DFT results

triclinic ZnCd4S3Te2 (#1) / Stillinger-Weber (force field) / compression modulus: 57 GPa
cubic MgPtPdSi (#216) / SCAN+rVV10 / electronic density of states near the Fermi level (within about 0.2 eV): 0.365 states/eV per atom / avg. Fermi velocity vF: 8.666 10⁵ m/s
SrAgSi3 (I4mm), +2.4% biaxial strain in the (110) plane / PBEsol+D3(BJ) / electronic density of states near the Fermi level (within about 0.2 eV): 0.226 states/eV per atom / ΔE vs. the undeformed cell: 8.881 meV atom⁻¹ / average in-plane stress (tensile positive): 3.197 GPa
monoclinic Cs3KAg2As2 (#6) / HLE16 / average electron effective mass: 0.40 m_e
monoclinic Cd2Pb2SeS3 (#5), fixed Cd2Hg2SeS3 cell / GGA-PBEsol / frequency of the lowest Γ-point optical mode (negative values denote imaginary frequencies): -53.42 cm⁻¹
rhombohedral BaCuZnAl (#160) / r²SCAN / lattice constant a: 4.346 angstrom / unit-cell edge length c: 17.61 angstrom / ρ: 5.071 g cm⁻³ / average nearest-neighbor distance ⟨dNN⟩: 2.711 angstrom
L12 VPt3 / GGA-PBEsol / frequency of the lowest Γ-point optical mode (negative values denote imaginary frequencies): 114.5 cm⁻¹
orthorhombic cuprous chromite (CuCrO2) (#63), ε = +3% along [100], all other strain components zero / HSE / calculated bandgap: 3.21 eV [experiment: unstrained CuCrO2 (R-3m): band gap 3.2 eV]
rhombohedral Ta3C2 (#167) / SCAN+rVV10 / atomic volume: 12.6 Å³ per atom
CsLiAgCl2I (P21) / GGA-PBEsol / atomic volume: 31.4 Å³ per atom
tetragonal TaRu3Al2 (#123) / r²SCAN (remark: without LO-TO splitting) / highest optical phonon frequency at Γ: 393 cm⁻¹
Cu3VS3Se (R3m), +0.75% uniaxial strain along [11-20] / WC / ΔE vs. the undeformed cell: 0.179 meV atom⁻¹ / σ_uniaxial (tensile > 0): 0.389 GPa
tetragonal Ni3In (#139) / GGA-PBEsol / Debye temperature from elastic constants: 351.6 K [experiment: Ni3In (P63/mmc): Debye temperature 297 K (single crystal, calorimetric, low-temperature specific heat)]
trigonal CaRhO6Cl (#149) / r²SCAN / formation enthalpy: -0.75 eV atom⁻¹
AuSbSn (F-43m) / GGA-PBEsol / atomic volume: 25.4 Å³ per atom
cubic barium titanate / N12 / atomic volume: 12.5 Å³ per atom [experiment: volume 12.87 Å³/atom (diffraction)]
orthorhombic RuPd5GeSi2 (#38) / HSE / atomic volume: 14.4 Å³ per atom
monoclinic InGaAlVAs4 (#6), uniaxial strain ∥ [100]: +0.8% / SevenNet-0 (machine-learned potential) / atomic volume: 25.0 Å³ per atom
B19 TiPt (#51), ε = +4.5% along [001], all other strain components zero / HSE / calculated bandgap: 0.00 eV
CuPt-ordered Ga2SbAs, superlattice, 1/1 stacking / GGA-PBEsol / electronic density of states near the Fermi level (within about 0.4 eV): 0.053 states/eV per atom
tetragonal Ag2NiGeS4 (#82) / PET-OMat-S (machine-learned potential) / GH: 14.32 GPa / VRH Young's modulus: 39.81 GPa / elastic modulus C11: 73.07 GPa / elastic modulus C12: 56.86 GPa / elastic modulus C13: 53.41 GPa / elastic modulus C33: 68.26 GPa
tetragonal W2Ti2CuAl3 (#99) / GGA-PBEsol (remark: without LO-TO splitting) / highest optical phonon frequency at Γ: 371 cm⁻¹
orthorhombic AuSnSb2 (#65) / PET-MAD-S 1.6 (machine-learned potential) / atomic volume: 26.0 Å³ per atom
monoclinic PtPd2Tl (#12) / HSE12s / atomic volume: 16.5 Å³ per atom